Simulation summary

- gallium aluminum nitride (GaAl₂N₃) (I4/mmm, #139), +0.8% biaxial strain in the (001) plane: HSE06 computed smallest direct gap 4.798 eV; vs measured: GaAl2N3 (alloy, P63mc): band gap = 4.87 eV (film, optical transmittance and reflectance)
- potassium magnesium antimonide (KMg₄Sb₃) (R3̄m, #166): r2SCAN+D4 computed smallest direct gap 1.215 eV
- magnesium telluride (MgTe) (R3̄m, #166), +2% uniaxial strain along [11-20], other dimensions held: TASK computed smallest direct gap 4.142 eV; vs measured: unstrained MgTe (F-43m): band gap = 3.5 eV (quoted in the Experimental column of Table 1)
- gallium aluminum sulfide (Ga₇AlS₈) (P3m1, #156), -1% uniaxial strain along [11-20]: HSE06+D3(BJ) computed smallest direct gap 2.890 eV, energy relative to the unstrained cell 0.769 meV/atom, uniaxial stress, positive in tension -1.190 GPa
- θ-Al₂O₃, -0.5% uniaxial strain along [010]: MS-B86bl computed smallest direct gap 5.363 eV; vs measured: unstrained Al2O3 (R-3c): band gap = 9.0 eV
- zinc lead fluoride (ZnPbF₆) (R3̄, #148), +2% uniaxial strain along [1-100]: WC computed smallest direct gap 2.117 eV
- Ca₂GeO₄ (Ama2, #40): PBEsol computed smallest direct gap 3.563 eV
- K₂TiTeO₆ (Fm3̄m, #225), on the lattice of K2HfTeO6: HSE06 computed smallest direct gap 2.356 eV